DFT results

| Compound | Space group | Case | Method | Remark | Result | expt. |
|---|---|---|---|---|---|---|
| Sc2InN3 | I4/mmm | -1.5% biaxial strain in the (001) plane, other dimensions held | PBE | without LO-TO splitting | top optical phonon 566 cm-1 | - |
| YInO3 | R-3 | at 4.5 GPa | PET-OMat-S (machine-learned potential) | - | volume 13.6 Å³/atom | YInO3 (P63cm) at ambient pressure: volume = 13.86 Å³/atom (diffraction) |
| GeSi5N8 | I-4 | -0.8% biaxial strain in the (001) plane | GFN1-xTB (tight binding) | - | volume 10.6 Å³/atom | - |
| BaCsO3V | Cmce | - | PBE+U | - | lattice constant a 6.081 Å; lattice constant b 12.08 Å; lattice constant c 13.26 Å | - |
| B4ThW | Cmmm | - | PBEsol | - | volume 11.1 Å³/atom | - |
| ordered Si0.5Sn0.5 | P6_3/mmc | - | revTPSS | doubtful | mean Fermi velocity 9.980 10⁵ m/s | - |
| Au2Mn | I4/mmm | -3% (001) biaxial strain | PBEsol | - | net moment 1.33 μB/atom | unstrained Au2Mn (I4/mmm): saturation moment per atom = 1.16 μB (in a saturating field, field-induced ferromagnetic state, above 20 kOe) |
| Al5CuNi2Ru2 | P2/m | uniaxial strain ε = -2.4% along [001] | PBEsol | - | volume 12.5 Å³/atom | - |